HSE06+D3 gives Bi1 Gd1 Te3 (R3m) a theoretical minimum direct band gap of 1.18 eV, a volumetric mass density of 7.66 g cm⁻³ and a formation energy with respect to competing phases of 63 meV/atom.

hybrid DFT (HSE06) predicts that Ag2 Cd1 Ge1 Se3 Te1 (P1) has a theoretical minimum direct band gap of 1.18 eV.

hybrid DFT (HSE06) gives Cr1 F4 Sr1 (I4/mcm) a theoretical minimum direct band gap of 4.92 eV, a volumetric mass density of 4.02 g cm⁻³ and a formation energy with respect to competing phases of -25 meV/atom. As measured, Cr1 F4 Sr1 (I-4c2) has a density of 4.07 g/cm³ (X-ray density, X-ray diffraction).

hybrid DFT (HSE06) gives MgCd2S3 (Cmc21) a theoretical minimum direct band gap of 2.93 eV, a theoretical E_gap with SO coupling of 2.91 eV, a volumetric mass density of 3.90 g cm⁻³ and a formation energy with respect to competing phases of 5 meV/atom.

hybrid DFT (HSE06) gives Cs1 La1 P2 S6 (P21/c) a theoretical minimum direct band gap of 3.96 eV.

hybrid DFT (HSE06) predicts that perovskite PrVO3 (remark: 4f levels left out) has a theoretical minimum direct band gap of 2.66 eV and a theoretical E_gap with SO coupling of 2.65 eV.

r²SCAN+rVV10 gives ordered ZnTe0.5Se0.5 (P-4m2) a theoretical minimum direct band gap of 1.47 eV. Measurements on ZnTe0.5Se0.5 (alloy, F-43m) find a band gap of 2.12 eV.

HSEsol predicts that Ba1 Cu2 Te2 (Pnma) has a theoretical minimum direct band gap of 1.17 eV, a theoretical E_gap with SO coupling of 0.99 eV, a volumetric mass density of 6.87 g cm⁻³ and a formation energy with respect to competing phases of -23 meV/atom.

hybrid DFT (HSE06) predicts that ordered Mg0.8Zn0.2S (I-4m2) has a theoretical minimum direct band gap of 4.15 eV.

HSEsol gives As1 B1 Ba3 O3 (P63/mmc) a theoretical minimum direct band gap of 2.38 eV, a volumetric mass density of 5.09 g cm⁻³ and a formation energy with respect to competing phases of -38 meV/atom.

r²SCAN+rVV10 predicts that Br4 Na2 Zn1 (Pnma) has a theoretical minimum direct band gap of 4.43 eV.

hybrid DFT (HSE06) gives As2 Ba1 Zn2 (P-3m1) a theoretical minimum direct band gap of 1.04 eV and a theoretical E_gap with SO coupling of 0.84 eV. Experiment gives As2 Ba1 Zn2 (tetragonal ThCr2Si2-type (beta), I4/mmm) a band gap of 0.23 eV (ceramic, four-probe dc conductivity).